DFT (PBE) gives MnCdTe2 [C2/m] a mean density of states in a window of roughly ±0.4 eV centred on E_F of 0.383 states/eV per atom and a largest atomic spin magnetic moment of 4.087 Bohr magnetons.

Measurements on unstrained ZnSiO3 (C2/c) find a volume of 11.05 Å³/atom (diffraction). DFT (PBEsol) predicts that ZnSiO3 [Ibam] (+0.5% strain applied along the [010] axis) has an average volume per atom of 14.1 A^3/atom.